crystal  symmetry  case  theory  remark  result  expt.
manganite (HMnO2)  -  P = 4 GPa  PBEsol  -  net spin moment 0.0 Bohr magnetons per atom  -
FeBi2YO6  #146  at the lattice parameters of LaBi2FeO6  PBE  -  net spin moment 0.5 Bohr magnetons per atom  -
InMg5  #189  (0001) in-plane biaxial strain of +0.8%  PBE  -  mean biaxial stress (tension positive) 0.488 GPa  -
2H β-GaSe  -  biaxially strained by +2.4% in the (0001) plane, cell otherwise fixed  PBE+D3(BJ)  without LO-TO splitting  top zone-centre optical mode 292 cm⁻¹  unstrained GaSe (hexagonal layered (beta), P63/mmc): highest zone-centre phonon 306.4 cm⁻¹ (single crystal, Raman scattering)
TiSiC2  R3m  -  MACE-MPA-0 (machine-learned potential)  -  average volume per atom 12 Å³ per atom  -
NbOSe  -  sheet  PBEsol  -  average DOS within approximately ±0.2 eV of the Fermi level 1.196 states/eV per atom  -
cubic AlAs  -  biaxially strained by +1% in the (001) plane, cell otherwise fixed  CHGNet 0.3.0 (machine-learned potential)  -  elastic strain energy 1.845 meV per atom; mean biaxial stress (tension positive) 1.300 GPa  -
PrN  #225  biaxially strained by +1% in the (001) plane, cell otherwise fixed  r2SCAN  -  average DOS within approximately ±0.2 eV of the Fermi level 3.422 states/eV per atom; mean Fermi velocity ⟨v_F⟩ 0.452 10⁵ m/s; spin polarisation of the electronic states near the Fermi level 97.51 %; maximum site-projected spin moment 1.796 μ_B; elastic strain energy 14.29 meV per atom; mean biaxial stress (tension positive) 6.229 GPa  -
ordered Sr0.5Ca0.5SnO3  #123  -  PBEsol  -  electron band mass 0.21 m0  -
rock-salt VC  -  -  PBE  -  average volume per atom 9 Å³ per atom  volume 9.14 Å³/atom (diffraction)
CdHf  #129  at the lattice parameters of TiCd  WC  -  theoretical electronic band gap 0.0 eV  -
α-Li3N  -  (0001) in-plane biaxial strain of -0.5%  PBEsol  without LO-TO splitting  top zone-centre optical mode 685 cm⁻¹  -
Al2ScLaO6  #164  (10-10) in-plane biaxial strain of -0.5%  PET-OMat-S (machine-learned potential)  -  average volume per atom 12 Å³ per atom  -
β-Zr2N2S  -  ε = +3% along [1-100], all other strain components zero  r2SCAN  -  lowest optical-branch frequency at the BZ center (negative for an imaginary mode) 61.93 cm⁻¹; direction-averaged optical dielectric constant 8.526; directionally averaged long-wavelength refractive index 2.920  -
SnZrSr2O6  #87  -  PBE  -  formation energy per atom -2.8 eV per atom  -
WNbCN  #156  (0001) in-plane biaxial strain of +1.5%  LDA  -  average DOS within approximately ±0.2 eV of the Fermi level 0.167 states/eV per atom; mean Fermi velocity ⟨v_F⟩ 3.176 10⁵ m/s  -
ordered YSc0.5In0.5N2  #119  -  r2SCAN  -  unit cell dimension a 4.775 Å; c lattice constant 9.428 Å; mass density 6.081 g/cc; average nearest-neighbor distance ⟨d_NN⟩ 2.326 Å  -
BiSbSe3  -  two-dimensional structure  MACE-MPA-0 (machine-learned potential)  -  average in-plane Young's modulus of the sheet 45.05 N/m  -
SnSb2Te4  #166  -  rev-vdW-DF2  -  unit cell dimension a 4.366 Å; c lattice constant 41.51 Å; mass density 6.344 g/cc; average nearest-neighbor distance ⟨d_NN⟩ 3.084 Å  a = 4.296, c = 41.542 Å (powder X-ray diffraction at room temperature), density 6.493 g/cm³ (trigonal, calculated from lattice parameters)
CsLaAl2Ge2  Pmm2  -  PBE  -  maximum first-shell Al–neighbour separation r_max 2.759 Å  -
ordered Sn0.5Si0.5O2  #216  -  HSE06@PBE  -  theoretical minimum direct band gap 4.696 eV  -
Hf3GeSi2N8  #6  -  PBEsol  -  electron band mass 0.40 m0  -
Zn2MgS3  #25  -  PBEsol  doubtful: it includes the strain energy of another functional's geometry  formation energy per atom -1.0 eV per atom  -
VRbI2O8  #2  -  PBE+U  -  formation energy per atom -1.5 eV per atom  -
Ru3Rh  P-6m2  -  PBEsol  -  average volume per atom 13 Å³ per atom  -
TiSnPb2O6  #99  -  PBE  doubtful  electron band mass 0.79 m0  -
L10 FeNi  -  Cmmm starting structure  LDA  -  formation energy per atom 0.0 eV per atom  -
Co6TiMgC2  #123  under uniaxial strain of -2% in the [100] direction  PBEsol  -  average volume per atom 10 Å³ per atom  -
delafossite CuScO2  #166  ε = +2.4% along [0001], all other strain components zero  PBE  doubtful  σ_uniaxial (tensile > 0) 8.412 GPa  -
Ga2Cu4Zr3  #189  -  SevenNet-0 (machine-learned potential)  -  lowest optical-branch frequency at the BZ center (negative for an imaginary mode) 64.63 cm⁻¹  -
AgLi4F5  #166  -  PBE  -  theoretical minimum direct band gap 2.410 eV  -
Te  #221  ε = -3% along [110], all other strain components zero  PBEsol  -  theoretical electronic band gap 0.0 eV  unstrained Te (trigonal, P3121): band gap 0.32 eV (quoted from earlier literature)